Task: estimate the r²SCAN result for DyCu(TeO3)2Cl (P21/c, No. 14).
Answer: average volume per atom 16.5 Å^3/atom
When it is measured, the volume is 16.48 Å³/atom (293 K, diffraction).

Q: What does r²SCAN give for beta-Ba3Ge4 (P42/mnm, No. 136)?
A: The B/G ratio is 1.76, the compressional wave velocity is 3.40 km s⁻¹, the S-wave velocity VS is 1.93 km s⁻¹, the mean sound velocity vm is 2.15 km s⁻¹, the Debye temperature (ΘD) is 201 K and the glass limit of κ_lat is 0.40 W m⁻¹ K⁻¹.

Q: What does r2SCAN+rVV10 shifted to the HSE06 gap give for ThPoO (P4/nmm, No. 129)?
A: The calculated absorption threshold measured from the band-gap energy is 0.20 eV, the lowest photon energy with direct absorption coefficient α_dir ≥ 10 μm⁻¹ is 2.32 eV, the direct-transition absorption coefficient α(589 nm) is 8.3 per μm and the maximum theoretical PV efficiency for a 0.5-micrometer-thick absorber (direct absorption only) is 26.9 %.

Task: estimate the r²SCAN result for Pb2ZrTiO6 (P4mm, No. 99).
Answer: compression modulus 108 GPa
Experiment gives PbZr0.5Ti0.5O3 (alloy) a bulk modulus of 76 GPa (ceramic, sample possibly porous).